ordered Al0.5In0.5 [No. 123] / DFT (LDA) / mean atomic volume 20.6 Å³ per atom
zincite (zinc monoxide), +1.6% (0001) biaxial strain / PET-MAD-S 1.6 (machine-learned potential) / mean atomic volume 12.0 Å³ per atom [measured: unstrained ZnO (P63mc): volume 11.90 Å³/atom (293 K, diffraction)]
zinc blende mercury(II) telluride, at 4 gigapascals / DFT (LDA) / mean atomic volume 31.0 Å³ per atom [measured: HgTe (F-43m) at ambient pressure: volume 34.01 Å³/atom (diffraction)]
palladium [No. 225], +1.5% (001) biaxial strain / GFN1-xTB (tight binding) / mean atomic volume 15.9 Å³ per atom [measured: unstrained Pd (Fm-3m): volume 14.75 Å³/atom (diffraction)]
copper [No. 225], uniaxial strain ε = +2% along [111] / EAM (force field) / mean atomic volume 11.9 Å³ per atom [measured: unstrained Cu (Fm-3m): volume 11.81 Å³/atom (diffraction)]
Heusler TiRu2Al / optB88-vdW / mean atomic volume 14.1 Å³ per atom
cubic gallium mononitride / DFT (PBE) / mean atomic volume 12.2 Å³ per atom [measured: GaN (P63mc): volume 11.52 Å³/atom (diffraction)]
SrMg2Sb2 [No. 164], -2% (0001) biaxial strain / PET-OMat-S+D3(BJ) (machine-learned potential) / mean atomic volume 28.7 Å³ per atom [measured: unstrained SrMg2Sb2 (P-3m1): volume 29.96 Å³/atom (diffraction)]
Al2PN [P-4m2] / DFT (PBEsol) / mean atomic volume 14.8 Å³ per atom
tr3-calcium disilicide, at 2 gigapascals / DFT (r2SCAN) / mean atomic volume 21.8 Å³ per atom [measured: CaSi2 (P-3m1) at ambient pressure: volume 22.25 Å³/atom (diffraction)]
Sc3SnC [No. 221] / PET-OMAD-S (machine-learned potential) / mean atomic volume 18.0 Å³ per atom
Ga2AlAs3 [No. 119] / GFN1-xTB (tight binding) / mean atomic volume 23.2 Å³ per atom
NbZr2TiN4 [No. 123] / DFT (PBEsol) / mean atomic volume 10.9 Å³ per atom
molybdenum monophosphide [No. 187] / PET-OMat-S (machine-learned potential) / mean atomic volume 14.5 Å³ per atom [measured: volume 14.35 Å³/atom (diffraction)]
Hf2Ge [No. 140] / PET-OMat-S (machine-learned potential) / mean atomic volume 19.4 Å³ per atom
rutile SnO2 [P42/mnm] / revPBE+D3 / mean atomic volume 12.8 Å³ per atom [measured: volume 11.97 Å³/atom (diffraction)]
bcc elemental tantalum, at 1.5 gigapascals / EAM (force field) / mean atomic volume 17.9 Å³ per atom [measured: Ta (Im-3m) at ambient pressure: volume 18.06 Å³/atom (diffraction)]
double perovskite barium magnesium tungstate, at 5 gigapascals / DFT (PBEsol) / mean atomic volume 12.8 Å³ per atom [measured: Ba2MgWO6 (Fm-3m) at ambient pressure: volume 13.32 Å³/atom (diffraction)]
rock-salt NbC [Fm-3m], at 6 GPa / DFT (PBEsol) / mean atomic volume 10.8 Å³ per atom [measured: NbC (Fm-3m) at ambient pressure: volume 11.16 Å³/atom (diffraction)]
K2S [Fm-3m], at 1.5 GPa / DFT (PBEsol) / mean atomic volume 30.6 Å³ per atom [measured: K2S (Fm-3m) at ambient pressure: volume 33.65 Å³/atom (diffraction)]
wurtzite boron nitride, -2.4% (10-10) biaxial strain / PET-OMat-S (machine-learned potential) / mean atomic volume 5.7 Å³ per atom [measured: unstrained BN (F-43m): volume 5.91 Å³/atom (diffraction)]
cubic strontium difluoride [No. 225], -0.75% (110) biaxial strain / PET-OMAD-S (machine-learned potential) / mean atomic volume 15.8 Å³ per atom [measured: unstrained SrF2 (Fm-3m): volume 16.26 Å³/atom (diffraction)]
WC-type NbN [P-6m2] / DFT (r2SCAN) / mean atomic volume 10.9 Å³ per atom [measured: volume 10.44 Å³/atom (diffraction)]
CaAl2S4 [I-4] / DFT (PBEsol) / mean atomic volume 22.0 Å³ per atom